Simulation summary

DFT-r2SCAN predicts that OsSrRbO4 (space group #129) has a formation energy of -1.93 eV per atom. r2SCAN+rVV10 predicts that Zr2Te3Cl4 (space group #8) has a formation energy of -1.54 eV per atom. DFT-r2SCAN gives GaPt3 (space group #63) a formation energy of -0.39 eV per atom. As measured, GaPt3 (Pm-3m) has a formation enthalpy of -165 kJ/mol (powder, direct synthesis calorimetry at 1373 K). DFT-PBE predicts that ScSI (space group #186) has a formation energy of -1.59 eV per atom. DFT-r2SCAN gives BeZr6Sb2 (space group #189) a formation energy of -0.61 eV per atom. DFT-r2SCAN gives Cu2Sb (space group P4/nmm) a formation energy of 0.03 eV per atom. In experiments on it, the formation enthalpy is -2.74 kcal/mol, or -0.0396 eV/atom (298 K). DFT-PBE gives Ni9Ga (space group P4/m) a formation energy of -0.10 eV per atom. r2SCAN+D4 predicts that ZrNb2I6 (space group P-1) has a formation energy of -0.75 eV per atom. r2SCAN+U predicts that Ni2F7 (space group #74) has a formation energy of -1.58 eV per atom. r2SCAN+rVV10 gives AgCrCs4As3 (space group #6) a formation energy of -0.50 eV per atom. DFT-r2SCAN gives Ni4GdCe (space group #216) a formation energy of -0.31 eV per atom. r2SCAN+U gives Mo2RbF7 (space group #139) a formation energy of -2.76 eV per atom.